compound; space group; case; functional; remark; formation energy from the elements [eV per atom]; observed
CsCl-type TaW; -; -; PET-MAD-S 1.6 (machine-learned potential); -; -0.08; -
TaVSi4; P4/mmm, no. 123; (1+1) SL; RPA@r2SCAN; -; -0.32; -
GeSSe; C2/m; -; DFT-LDA; doubtful: it includes the strain energy of another functional's geometry; -0.24; -
Li2TaNbFe2Sn2; Pmn21, no. 31; (2+2) SL; GGA-PBEsol; -; -0.25; -
Cu2GeS3; Imm2; -; GGA-PBEsol; -; -0.37; Cu2GeS3 (Cc): formation enthalpy = -214 kJ/mol (by electromotive force measurements)
MgZnSn2Sb4; I-4; 3 + 3 superlattice; SevenNet-0 (machine-learned potential); -; -0.10; -
SrGeN; P4/nmm, no. 129; -; HSE06 hybrid DFT; -; -0.52; -
ZrSeHBr; R3m; -; PET-OMAD-S+D3(BJ) (machine-learned potential); -; -1.31; -
B2 RuAl; Pm-3m; -; r2SCAN meta-GGA; -; -0.73; formation enthalpy = -124 kJ/mol, or -0.643 eV per atom (give or take 0.017, by direct synthesis calorimetry)
SrLi2O2; I41/amd; -; vdW-DF-C09; doubtful: it includes the strain energy of another functional's geometry; -2.32; -
Zr6SnPb; P-6m2, no. 187; (1+1) SL; optB88-vdW; doubtful: it includes the strain energy of another functional's geometry; -0.24; -
VAgAu; C2/m, no. 12; (2+2) SL; MS-B86bl; doubtful: it includes the strain energy of another functional's geometry; 0.14; -